Simulation summary

When SrMg9Al3 [C2/m] is calculated with DFT (PBEsol), the density is 2.21 g/cm³, the energy above competing phases is 13 meV/atom and the states at Fermi level is 0.41 per eV per atom.

When MgHgCd2S4 [I-42m] is calculated with r²SCAN+rVV10, the lattice thermal conductivity in its best direction at 300 K by the Boltzmann equation in r2SCAN is 2.25 W/(m K).

When Ba2La2MgTi3O12 [P1] is calculated with Boltzmann equation in r²SCAN, the share of the lattice thermal conductivity that is tunnelling between modes at 300 K by the Boltzmann equation in r2SCAN is 50.83 %, the ratio of the best direction's lattice thermal conductivity to the worst's at 300 K by the Boltzmann equation in r2SCAN is 1.27, the lattice thermal conductivity in its worst direction at 300 K by the Boltzmann equation in r2SCAN is 1.47 W/(m K), the mean width of the phonons, as a share of their frequency, at 300 K by the Boltzmann equation in r2SCAN is 5.78 % and the mean lattice thermal conductivity in r2SCAN at 300 K is 1.64 W/(m K).

When MgZnTe2 [I-42d] (temperature: 900, bands: hse06, carriers: electrons, doping: 19) is calculated with strained cells' levels (r²SCAN, without spin-orbit coupling), the electrons' deformation potential is 5.5 eV.

We ran Boltzmann equation in r²SCAN+rVV10 on Sb2Te2S [R-3m] and found that its share of the lattice thermal conductivity that is tunnelling between modes at 300 K by the Boltzmann equation in r2SCAN is 13.00 %, its ratio of the best direction's lattice thermal conductivity to the worst's at 300 K by the Boltzmann equation in r2SCAN is 3.82, its lattice thermal conductivity in r2SCAN with dispersion forces at 300 K in the worst direction is 0.55 W/(m K), its mean width of the phonons, as a share of their frequency, in r2SCAN with dispersion forces at 300 K is 5.1 % and its mean lattice thermal conductivity at 300 K by the Boltzmann equation in r2SCAN is 1.57 W/(m K).

We ran r2SCAN meta-GGA on Mg2NiZn3 [R-3m] and found that its spin polarisation of the current, negative for the minority spin is 0.00 %, its lowest plasma frequency of any direction is 5.33 eV, its highest plasma frequency of any direction is 5.85 eV, its resistivity times mean free path is 12.6 10⁻¹⁶ Ω m², its resistivity times mean free path, along the best axis is 11.7 10⁻¹⁶ Ω m² and its resistivity times mean free path, along the worst axis is 14.9 10⁻¹⁶ Ω m².

We ran r2SCAN meta-GGA on a (112) slab of Pd5AlSb [P4/mmm] and found that its surface energy is 1.30 J/m2.

We ran r2SCAN meta-GGA on a (10-2) slab of Na2Zn2O3 [P2_1/c] and found that its surface energy is 0.60 J/m2.

When Ca4Pd5PtP6 [Immm] is calculated with Ziman's formula (on r²SCAN's electron-phonon coupling, with PBEsol's spin-orbit correction), the rise of the phonon-limited resistivity with temperature at 300 K in r2SCAN, with any correction for spin-orbit coupling is 0.366 % per K.

When a (010) slab of LiGaO2 [Pna2_1] is calculated with r2SCAN meta-GGA, the ionization energy is 6.60 eV.

When Sm2Si2O7 [P21/c] is calculated with AMSET (on r²SCAN's bands), the mobility of electrons in the photodiode is 3.0 cm²/(V s) and the mobility of holes in the photodiode is 1.5 cm²/(V s).

When ZnAlON [Pmc2_1] (element: Al) is calculated with r²SCAN-L, the mean shielding of ²⁷Al is 501 ppm and the spread of ²⁷Al's shielding between its sites is 0 ppm.

We ran r2SCAN meta-GGA on EuPaS4 [I41/amd] and found that its density is 6.06 g/cm³, its energy above competing phases is 66 meV/atom and its cohesive energy is 5.28 eV/atom.

We ran AMSET without the carriers' screening of phonons (r²SCAN's bands fitted to HSE06's, with spin-orbit coupling) on SrSbO2Cl [Cmcm] and found that its mobility of holes at 600 K by AMSET is 1 cm²/(V s), its peak power factor with holes at 600 K by AMSET is 2.5 μW/(cm K²), its Seebeck coefficient with 10¹⁹ holes per cm³ at 600 K by AMSET is 525 μV/K, its peak figure of merit with holes at 600 K for an assumed lattice is 0.14, its mobility of holes at 600 K by AMSET along the second-best axis is 1 cm²/(V s) and its rate at which polar phonons scatter holes in the pure crystal at 600 K is 789.8 per ps.

We ran Boltzmann equation in r²SCAN on Cu2InBSe4 [I-4] and found that its share of the lattice thermal conductivity that is tunnelling between modes at 300 K by the Boltzmann equation in r2SCAN is 4.00 %, its ratio of the best direction's lattice thermal conductivity to the worst's at 300 K by the Boltzmann equation in r2SCAN is 1.02, its lattice thermal conductivity in its worst direction at 300 K by the Boltzmann equation in r2SCAN is 3.31 W/(m K), its mean width of the phonons, as a share of their frequency, at 300 K by the Boltzmann equation in r2SCAN is 3.10 % and its mean lattice thermal conductivity in r2SCAN at 300 K is 3.37 W/(m K).

When ZrIrSb [F-43m] is calculated with r2SCAN meta-GGA, the bulk modulus is 162 GPa.

We ran HSE06 hybrid DFT on MgZnO2 [P3m1] and found that its electronic permittivity is 3.19, its lowest optical vibration at Γ is 139 cm⁻¹ and its highest vibration at Γ, with the longitudinal shift is 672 cm⁻¹.

We ran Meep, on r²SCAN on ScCu6Si2 [P-3m1] and found that its wire-grid extinction ratio at 193 nm is 18.5 dB and its wire-grid transmittance at 193 nm is 28 %.

When Li2CdSnTe4 [I-4] is calculated with r2SCAN meta-GGA, the bulk modulus is 25 GPa.

We ran r2SCAN meta-GGA on Mg5Au4Bi [P4/mmm] and found that its formation energy is -0.50 eV/atom.

We ran r²SCAN+rVV10 on MgBeSn2As4 [I-4] and found that its bulk modulus is 62 GPa.

We ran r2SCAN meta-GGA on Th2Fe17 [R-3m] and found that its net magnetic moment is 2.23 μB/atom. As measured, Th2Fe17 (R-3m) has a saturation moment per atom of 1.6 μB (powder, 5 K, SQUID magnetometry up to 5.5 T).

When BiMg2O2(PO4) [Cmcm] is calculated with r2SCAN meta-GGA, the static dielectric constant is 15.1.

When Zn3BeS4 [I-42m] (temperature: 300, grain: 20) is calculated with r2SCAN meta-GGA, the lattice thermal conductivity in its best direction at 300 K by the Boltzmann equation in r2SCAN is 19.66 W/(m K), the mean lattice thermal conductivity with one isotope of each element at 300 K by the Boltzmann equation in r2SCAN is 20.11 W/(m K), the share of the heat-carrying phonons' scattering that is by four-phonon collisions at 300 K by the Boltzmann equation in r2SCAN is 9.2 %, the free path beyond which half of the heat is carried at 300 K by the Boltzmann equation in r2SCAN is 240.5 nm, the lattice thermal conductivity along a at 300 K by the Boltzmann equation in r2SCAN is 18.54 W/(m K) and the lattice thermal conductivity along b at 300 K by the Boltzmann equation in r2SCAN is 18.54 W/(m K).

We ran r2SCAN meta-GGA on BiMg2FeO6 [R3] and found that its density is 6.12 g/cm³, its energy above competing phases is 33 meV/atom and its cohesive energy is 4.67 eV/atom.

We ran r²SCAN, for the best-conducting or the mean polarisation on Ti3Si2 [P4/mbm] (remark: above a zero of ε1 at 0.94 eV that is too damped to count) and found that its energy of the lowest plasmon for the best-conducting or the mean polarisation is 18.52 eV.

When ScV2O6 [P2_1/c] (temperature: 300, grain: 50) is calculated with HSE06 hybrid DFT (remark: without scattering by spins), the lattice thermal conductivity in its best direction at 300 K by the Boltzmann equation in HSE06 is 5.10 W/(m K), the mean lattice thermal conductivity with one isotope of each element at 300 K by the Boltzmann equation in HSE06 is 4.15 W/(m K), the lattice thermal conductivity along a at 300 K by the Boltzmann equation in HSE06 is 5.09 W/(m K), the lattice thermal conductivity along b at 300 K by the Boltzmann equation in HSE06 is 3.92 W/(m K) and the lattice thermal conductivity along c at 300 K by the Boltzmann equation in HSE06 is 4.20 W/(m K).

We ran perturbation theory (r²SCAN+U) on tetragonal perovskite PbTiO3 and found that its electronic permittivity, as AMSET was given it is 5.9.

We ran r2SCAN meta-GGA on Sc3SiS2 [Immm] and found that its product of λ and the phonons' mean square energy in r2SCAN, with any correction for spin-orbit coupling is 208 meV² and its logarithmic mean energy of the phonons that couple in r2SCAN, with any correction for spin-orbit coupling is 26.8 meV.

We ran r²SCAN+rVV10 on a (041) slab of SrZnF4 [Cmc2_1] and found that its surface energy is 0.72 J/m2.

We ran Boltzmann equation in r²SCAN on chalcopyrite CuGaTe2 [I-42d] and found that its share of the lattice thermal conductivity that is tunnelling between modes at 300 K by the Boltzmann equation in r2SCAN is 1.26 %, its ratio of the best direction's lattice thermal conductivity to the worst's at 300 K by the Boltzmann equation in r2SCAN is 1.00, its lattice thermal conductivity in its worst direction at 300 K by the Boltzmann equation in r2SCAN is 11.71 W/(m K), its mean width of the phonons, as a share of their frequency, at 300 K by the Boltzmann equation in r2SCAN is 1.03 %, its mean lattice thermal conductivity at 300 K by the Boltzmann equation in r2SCAN is 11.73 W/(m K) and its mean lattice thermal conductivity in r2SCAN at 300 K in grains of 20 nm is 2.52 W/(m K). In experiments on it, the thermal conductivity is 0.064 W/(cm K) (chalcopyrite).

We ran r²SCAN+D4 on Pt2S3 [R-3m] and found that its formation energy is -0.40 eV/atom.